HfSiC2 (P3m1) | rSCAN | bulk modulus B: 175 GPa
LiGa2 (Fm-3m, #225) | r2SCAN | bulk modulus B: 42 GPa
MgZn3Te4 (P-43m, #215) | PET-OMAD-S (machine-learned potential) | bulk modulus B: 45 GPa
body-centered cubic molybdenum | PBEsol | bulk modulus B: 281 GPa; vs observed: bulk modulus = 273 GPa (bcc, powder, 300 K, synchrotron XRD in diamond anvil cell)
WSiC2 (P-4m2) | PBEsol | bulk modulus B: 223 GPa
Hf2ZrCN2 (P3m1) | PET-OMat-S (machine-learned potential) | bulk modulus B: 230 GPa
wurtzite boron monophosphide (P63mc, #186) | PET-OMAD-S (machine-learned potential) | bulk modulus B: 162 GPa; vs observed: BP (zinc blende, F-43m): bulk modulus = 173 GPa (elastic measurements)
Nb6SnSb (Pm-3, #200) | PET-OMAD-S (machine-learned potential) | bulk modulus B: 160 GPa
ScYGaN3 (P3m1, #156) | PBEsol | bulk modulus B: 195 GPa
PdAuSn (I4/mmm, #139) | PBEsol | bulk modulus B: 129 GPa
zinc-blende beryllium selenide (F-43m, #216), under 4 GPa pressure | PBEsol | bulk modulus B: 95 GPa; vs observed: BeSe (zinc blende (B3), F-43m) at ambient pressure: bulk modulus = 92.2 GPa (powder, 300 K)
RbScS2 (R-3m, #166) | PBEsol | bulk modulus B: 52 GPa
BN (Fmm2), +1% biaxial strain in the (010) plane | rev-vdW-DF2 | bulk modulus B: 125 GPa; vs observed: unstrained BN (4-coordinate): bulk modulus = 369 GPa
In2PSb (P-4m2, #115) | PBEsol | bulk modulus B: 52 GPa
Ga4P3N (P-43m) | PBEsol | bulk modulus B: 99 GPa
L1₂-ordered AgPd3 | PBEsol | bulk modulus B: 180 GPa